First-principles data

formula & space group & system & method & remark & calculated band gap [eV] & measured \\
\hline
orthorhombic HgBrI & No. 36 & at a pressure of 2 GPa & LDA & - & 1.69 & HgBrI (alloy, Cmc21) at ambient pressure: band gap 2.7 eV (approximate absorption edge from UV-vis diffuse reflectance) \\
LuMn6Se8 & Fm-3m & +1% uniaxial strain along [111] & PBEsol & not the ground state & 0.00 & - \\
trigonal Pb3P2Se6 & No. 147 & ε = +2% along [1-100], all other strain components zero & PBEsol & - & 0.55 & - \\
Ti2CoNiSi2 & R3m & +3% biaxial strain in the (0001) plane & PBEsol+DMFT & - & 0.00 & - \\
Au3BiSe4 & I-42m & - & LDA & - & 0.00 & - \\
tetragonal SeO3 & No. 114 & - & LDA & - & 2.62 & - \\
NaBiZr2O6 & C2/m & - & ωB97X & - & 8.75 & - \\
triclinic In5As2P2Sb & No. 1 & P1 ordering, 67% unlike pairs & r²SCANh & - & 0.86 & - \\
Ta4Ir5Bi5 & I-4 & - & HSE06 & - & 1.22 & - \\
orthorhombic Li2MgBr4 & No. 65 & -0.8% [010] uniaxial strain & HSE06 & - & 5.84 & - \\
hexagonal CrPb2 & No. 180 & - & LAK & - & 0.00 & - \\
rhombohedral Ga2TeS & No. 160 & -3% [1-100] uniaxial strain & r²SCAN+D3(BJ) & - & 0.86 & - \\
orthorhombic WAlS4 & No. 65 & - & LDA & - & 0.00 & - \\
Ga2O3 & Pnma & +2.25% uniaxial strain along [100], other dimensions held & TPSSh & - & 2.55 & unstrained Ga2O3 (β, C2/m): band gap 4.7 eV \\
tetragonal Ni2CoCuIn8 & No. 89 & - & PBEsol & - & 0.00 & - \\
Sn4ZnTe5 & I4 & - & HSE06 & - & 0.00 & - \\
Y2IrNi3 & R-3m & - & HSE06 & - & 0.00 & - \\
B1 NbC & - & [110]–[001] shear strain: +1.12% & HISS & - & 0.00 & unstrained NbC (Fm-3m): band gap 0 eV (a metal, no gap) \\
tetragonal CaSn2Cu3O6 & No. 99 & - & LDA & - & 0.00 & - \\
Mn5FeCo4 & P4/mmm & - & LDA & - & 0.00 & - \\
orthorhombic Sr4Zn3Si & No. 25 & - & PBEsol & - & 0.00 & - \\
orthorhombic Ba4La4Sb3As & No. 38 & - & HSE06 & - & 0.00 & - \\
TaW2Mo8 & C2/m & - & optB86b-vdW & - & 0.00 & - \\
rhombohedral Ag3Cu2NiSn2 & No. 160 & at a pressure of 4 GPa & PBEsol & - & 0.00 & - \\
BaMn2NP & Cmcm & at 5 GPa & mBEEF & not the ground state & 0.00 & - \\
tetragonal Co6InSb & No. 123 & - & PBEsol & - & 0.00 & - \\
monoclinic Ag2Al5 & No. 12 & - & HISS+SOC & - & 0.00 & - \\
brownmillerite-type Sr2In2O5 & - & - & GW (G₀W₀@r²SCAN) & - & 2.31 & - \\
orthorhombic Rb2NiBrCl2I & No. 38 & in the Rb2PdBrCl2I lattice & HSE06 & - & 2.67 & - \\
trigonal Al3B5N5As3 & No. 156 & - & SCAN+rVV10 & - & 0.00 & - \\
H-type La2Si2O7 & - & - & SCAN & - & 5.49 & - \\
Li4Sc3InTe8 & C2/m & - & HISS+SOC & - & 0.47 & - \\